DFT results

With r²SCAN+rVV10, we obtain for CsLiTeO$_3$ (space group R3m, No. 160) a calculated least direct gap of 3.99 eV. Calculations on WMoO$_6$ (space group R3, No. 146) with HSE06 yield a calculated least direct gap of 3.74 eV. Calculations on Pr$_4$Sc$_5$Rh$_7$O$_{24}$ (space group P-1, No. 2) with HSE06 (remark: 4f levels left out) yield a calculated least direct gap of 2.49 eV. With r2SCAN, we obtain for V$_2$O$_5$ (vanadium pentoxide) (space group Pna2$_1$, No. 33) a calculated least direct gap of 1.87 eV. Experimentally, V2O5 (Pmmn) has a smallest direct gap of 2.3 eV (powder, diffuse reflectance). Calculations on RbBiTe$_2$ (space group R-3m, No. 166) with HSE06 yield a calculated least direct gap of 1.80 eV. Calculations on LiCl3 (space group Pnma) with r2SCAN yield a calculated least direct gap of 2.40 eV. With HSE06, we obtain for KSrSF (space group P4/mmm) a calculated least direct gap of 4.01 eV. With HSE06, we obtain for RaSrAs2 (space group P-62m) a calculated least direct gap of 0.99 eV.